With PBEsol, we obtain for Cu3 N1 Ni1 in #221 a ΔH_f of 0.3 eV atom⁻¹. Calculations on aluminium oxyfluoride in #59 with PBE yield a V/N of 12 A^3/atom. Calculations on the (110) Al1 Nb4 surface in #139 with r2SCAN yield a specific surface energy of 2.2 J m⁻². With PBE, we obtain for Ru1 Sm1 in #62 a K_0 of 82 GPa. Calculations on O1 Se1 Zr1 in #187 with HSE06+D3 yield a computed lowest direct bandgap of 0.66 eV, a volumetric mass density of 6.86 g/cc and a formation energy ΔE_cp relative to the most competing phases of 192 meV atom⁻¹. Calculations on Cs1 Ni3 Se4 in #191 (double counting: fixed, kelvin: 600) with PBEsol+DMFT at 600 K with a fixed double counting, paramagnetic yield a paramagnetic DMFT band gap of 0.0 eV, an effective mass enhancement from dynamical mean-field theory of 1.3, a linear specific-heat coefficient γ (DMFT, per f.u.) of 14.6 mJ/(mol K²), a largest long-lived local moment along one axis in paramagnetic DMFT of 0.2 μB and a largest unscreened (instantaneous) local moment along one axis within DMFT of 1.00 μB. Calculations on Mg3Sb2 in P-4m2 with BEEF-vdW yield a computed lowest direct bandgap of 0.86 eV. Calculations on Hf1 K1 O3 Tl1 in #11 with HSE06 yield a magnetization M of 0.0 μB/atom. Calculations on Ba2 Na1 O6 Sc1 in #5 with r2SCAN yield a volumetric mass density of 4.96 g/cc and an E_coh per atom of 5.01 eV atom⁻¹. With r2SCAN+rVV10, we obtain for Sr2MgIrO6 in I4/m a volumetric mass density of 6.67 g/cc, a formation energy ΔE_cp relative to the most competing phases of -77 meV atom⁻¹ and an E_coh per atom of 5.42 eV atom⁻¹. With r2SCAN, we obtain for MgPd4As2 in P42/mnm a computed band gap of 0.0 eV. Calculations on half-Heusler ScPtSb with HSE06 yield a computed lowest direct bandgap of 1.31 eV. Calculations on VReCl6 in Pmn21 with r2SCAN+U yield a V/N of 26 A^3/atom. With r2SCAN, we obtain for Ti3SbH in P63/mmc a maximum atomic magnetic moment μ_max of 0.40 μB, a saturation magnetization of 0.34 T, an absolute value of the spin polarization at E_F of 28 % and an energy by which FM order is favored over the best competing order of 16 meV per magnetic atom. With HSE06, we obtain for monoclinic lithium hexachloroindate a computed band gap of 4.9 eV. Calculations on F2 O4 Pb2 Se1 in #15 with HSE06 yield a computed lowest direct bandgap of 4.87 eV. With r2SCAN+rVV10, we obtain for CsLaS2 in P-3m1 a ΔH_f of -2.2 eV atom⁻¹. With DD-r2SCANH with spin-orbit coupling, we obtain for SrPa2O6 in P-31m a smallest vertical gap relative to the band gap E_g, both from DD-r2SCANH of 0.23 eV. With PBE, we obtain for LiMn2O4 in Fd-3m a V/N of 10 A^3/atom. When LiMn2O4 (Fd-3m) is measured, the volume is 9.99 Å³/atom (diffraction). Calculations on Ir2 Mo1 Zn1 in #187 (spin polarisation off) with PBE yield a K_0 of 241 GPa. With PBE, we obtain for wurtzite-derived zinc antimony nitride a ΔH_f of 0.2 eV atom⁻¹. Calculations on Fe3 Nb2 Ni3 O12 in #1 with r2SCAN yield a volumetric mass density of 5.73 g/cc and an E_coh per atom of 5.66 eV atom⁻¹. With r2SCAN+U, we obtain for chromium orthovanadate in #13 a ΔH_f of -2.3 eV atom⁻¹. With r2SCAN, we obtain for Au1 F8 Pb1 in #12 a maximum atomic magnetic moment μ_max of 0.43 μB, a saturation magnetization of 0.00 T and an energy by which FM order is favored over the best competing order of -9 meV per magnetic atom. Calculations on A15 V3Au with PBEsol yield a computed band gap of 0.0 eV. In experiments on it, the band gap is 0 eV (A15, a metal, no gap). With r2SCAN, we obtain for Ba2MnO2(CO3) in Pc a magnetization M of 0.0 μB/atom. With r2SCAN+rVV10, we obtain for As1 I1 Te1 in #156 a ΔH_f of -0.1 eV atom⁻¹. Calculations on the (110) surface of YCu in Pm-3m with r2SCAN yield an E_vac − E_F of 3.3 eV. With r2SCAN+rVV10, we obtain for Pb3 Se5 Tl4 in #166 a volumetric mass density of 8.27 g/cc, a formation energy ΔE_cp relative to the most competing phases of 8 meV atom⁻¹ and an E_coh per atom of 3.22 eV atom⁻¹. Calculations on Nb1 O6 Ru2 in #136 (double counting: following, kelvin: 600) with PBEsol+DMFT at 600 K yield a spectral weight on magnetic ions normalised to the total at the poorer edge of the DMFT energy gap, assigned 0 if there is no gap or a broad band sets it of 0.0 %. With HSE06, we obtain for Ag1 F6 Hg2 Na1 in #146 a computed lowest direct bandgap of 2.22 eV. With HSE06, we obtain for lead aluminate in #40 a computed band gap of 5.0 eV.